DFT results

With PBEsol, we obtain for tetragonal C1 N2 Ti2 V1 (space group No. 107) a bulk modulus K of 300 GPa.
Calculations on rock-salt BaS (space group No. 225) (-1% biaxial strain in the (001) plane) with PBEsol yield a bulk modulus K of 50 GPa. In the lab, unstrained BaS (Fm-3m) shows a bulk modulus of 39.42 GPa (powder).
Calculations on ZrCoAs (space group F-43m) with PET-OMat-S (machine-learned potential) yield a bulk modulus K of 133 GPa.
Calculations on Li2PtIn (space group F-43m) with PBEsol yield a bulk modulus K of 82 GPa.